{"formula": "Lu₂SbTe", "sg": "#160", "xc": "PBEsol", "enthalpy of formation [eV per atom]": -1.07}
{"formula": "Cs₂PbSb₂", "sg": "#72", "xc": "PBEsol", "cell volume per atom [Å3/atom]": 47.2}
{"formula": "rhombohedral Ba₂BiO₆Sb", "case": "2 GPa", "observed": "Ba2BiO6Sb (R-3) at ambient pressure: volume = 15.66 Å³/atom (diffraction)", "xc": "PBEsol", "cell volume per atom [Å3/atom]": 15.3}
{"formula": "Cr3Si-type trimolybdenum silicide", "xc": "PET-OMat-S (machine-learned potential)", "lowest zone-centre optic mode frequency (negative when imaginary) [1/cm]": 132.3}
{"formula": "LaYPt2", "sg": "Amm2", "case": "+1.6% biaxial strain in the (001) plane, other dimensions held", "xc": "HSE06", "density of states N(E) averaged over approximately EF ± 0.2 eV [states/eV per atom]": 0.558, "mean Fermi speed [10⁵ m/s]": 5.451, "ΔE vs. the undeformed cell [meV per atom]": 7.493, "mean in-plane normal stress in the tension-positive convention [GPa]": 3.044}
{"formula": "tetragonal lanthanum orthovanadate", "observed": "LaVO4 (P21/c): volume = 13.91 Å³/atom (diffraction)", "xc": "PET-OMat-S (machine-learned potential)", "cell volume per atom [Å3/atom]": 15.6}
{"formula": "CuZr2N", "sg": "R-3m", "xc": "PBEsol", "density of states N(E) averaged over approximately EF ± 0.2 eV [states/eV per atom]": 0.383, "mean Fermi speed [10⁵ m/s]": 3.875, "GH [GPa]": 86.64, "polycrystalline Young's modulus (Hill) [GPa]": 219.4, "c11 [GPa]": 305.9, "c12 [GPa]": 92.53}
{"formula": "V4NbB4", "sg": "I4/m", "xc": "WC", "density of states N(E) averaged over approximately EF ± 0.2 eV [states/eV per atom]": 0.517}
{"formula": "ScInBiO2", "sg": "I4mm", "case": "+2.4% biaxial strain in the (001) plane", "xc": "HSE06", "calculated band gap [eV]": 0.00}
{"formula": "Pd2B", "sg": "Pnnm", "case": "-2.4% biaxial strain in the (100) plane", "xc": "HSE06", "density of states N(E) averaged over approximately EF ± 0.2 eV [states/eV per atom]": 0.204, "ΔE vs. the undeformed cell [meV per atom]": 8.227, "mean in-plane normal stress in the tension-positive convention [GPa]": -4.764}
{"formula": "ordered Ga₂Te₁.₅Se₁.₅", "sg": "#1", "xc": "HSE06", "cell volume per atom [Å3/atom]": 29.1}
{"formula": "Pb₄SSnTe₄", "sg": "#160", "xc": "LDA", "enthalpy of formation [eV per atom]": -0.38}
{"formula": "4Hb-tantalum disulphide", "case": "(112̄0) plane strained biaxially by -0.75%", "observed": "unstrained TaS2 (2H, P63/mmc): highest zone-centre phonon = 404 cm⁻¹ (single crystal, 300 K, Raman spectroscopy)", "xc": "rVV10", "remark": "without LO-TO splitting", "ω_max(Γ) [1/cm]": 379}
{"formula": "Ga3AlAs2Sb2", "sg": "Pmm2", "case": "+0.8% biaxial strain in the (100) plane", "xc": "TM", "ΔE vs. the undeformed cell [meV per atom]": 1.665, "mean in-plane normal stress in the tension-positive convention [GPa]": 1.115}
{"formula": "WMoPt2", "sg": "I4/mmm", "xc": "PBEsol+DMFT", "largest long-lived d-shell local moment in the paramagnetic state [μ_B]": 0.121, "largest instantaneous d-shell magnetic moment [μ_B]": 1.742, "QP mass enhancement": 1.050}
{"formula": "HfSe₆Ti₂", "sg": "#162", "xc": "r2SCAN", "density of states N(E) averaged over approximately EF ± 0.4 eV [states/eV per atom]": 0.249}
{"formula": "Pd3Pb", "sg": "Pm-3m", "xc": "PET-OMAD-S (machine-learned potential)", "B0 [GPa]": 143}
{"formula": "Cd₂Rh₃Sb", "sg": "#164", "xc": "r²SCAN+D3(BJ)-ATM+SOC", "density of states N(E) averaged over approximately EF ± 0.2 eV [states/eV per atom]": 0.613}
{"formula": "Al₇Cu", "sg": "#69", "xc": "r2SCAN", "density of states N(E) averaged over approximately EF ± 0.2 eV [states/eV per atom]": 0.323}
{"formula": "In2Al4P3Bi3", "sg": "P3m1", "xc": "r2SCAN", "mass per unit volume [g/cc]": 5.279, "mean nearest-neighbour (NN) spacing [angstrom]": 2.525, "unit cell dimension a [angstrom]": 4.263, "cell length c [angstrom]": 21.13, "⟨d⟩ from the Bi site to its 4 NNs [angstrom]": 2.746}
{"formula": "In2Al3Sb5", "sg": "I-4m2", "case": "at 1 GPa", "xc": "r2SCAN", "cell volume per atom [Å3/atom]": 31.0}
{"formula": "F₆YZr", "sg": "#225", "xc": "vdW-DF-cx", "cell volume per atom [Å3/atom]": 19.5}
{"formula": "CoNi₃", "sg": "#166", "case": "biaxially strained by +2.4% in the (0001) plane, cell otherwise fixed", "observed": "unstrained CoNi3 (Fm-3m): ordered moment = 1.9 μB (for Co, neutron diffraction)", "xc": "MS-PBEl", "density of states N(E) averaged over approximately EF ± 0.2 eV [states/eV per atom]": 1.000, "mean Fermi speed [10⁵ m/s]": 3.496, "spin polarization ratio near the Fermi energy [%]": -68.80, "largest local magnetic moment (spin contribution) [μ_B]": 1.786}
{"formula": "Rb4SSe", "sg": "R-3m", "xc": "HSE06", "remark": "doubtful", "directionally averaged hole effective mass (harmonic mean) [m0]": 2.763}